Task: estimate the DFT-r2SCAN result for tetragonal Ga$_{4}$AlP$_{5}$ (gallium aluminum phosphide) (I$\bar{4}$m2).
Answer: median optical transition energy E$_{med}$ 4.975 eV

Q: What does DFT (LDA) give for monoclinic Ga$_{7}$AlAs$_{2}$Sb$_{6}$ (Pm) (+1.6% (001) biaxial strain)?
A: The volume is 26.9 Å3/atom.

Task: estimate the PBEsol+SOC result for tetragonal intermetallic NiMn (P4/mmm).
Answer: net magnetic moment μ 0.00 μB per atom

Task: estimate the HSE12s result for Y6WO12 (R-3).
Answer: calculated minimum direct band gap 4.876 eV

When MoGe2 (phase not stated) is measured, the band gap is 0 eV (metallic, no gap).
Q: What does GW (G0W0@PBEsol) give for β-MoGe2 (I4/mmm)?
A: The calculated bandgap energy is 0.00 eV.

Experiment gives TaC (Fm-3m) a Poisson's ratio of 0.24 (experiment of Brown et al. 1966). Experiment gives TaC (NaCl type, Fm-3m) a Debye temperature of 459 K (298 K, diffraction, X-ray Debye-Waller factors).
Task: estimate the MACE-MPA-0 (machine-learned potential) result for WC-type tantalum monocarbide.
Answer: elastic tensor component C$_{44}$ 39.75 GPa, Poisson's ratio (Voigt–Reuss–Hill average) 0.366, v$_{L}$ (polycrystal) 5.513 km/s, speed of sound (shear waves, polycrystal) 2.536 km/s and θ$_{D}$ from elastic constants 375.7 K

Q: What does DFT-PBEsol give for a two-dimensional crystal of Hf$_{3}$TiS$_{8}$ (hafnium titanium sulfide) (+3% equibiaxial in-plane strain)?
A: The calculated bandgap energy is 0.77 eV.

Q: What does DFT-HSE06 give for orthorhombic Ca$_{8}$BiAsTe$_{4}$Br$_{2}$ (C222)?
A: The electron band mass is 0.36 m₀.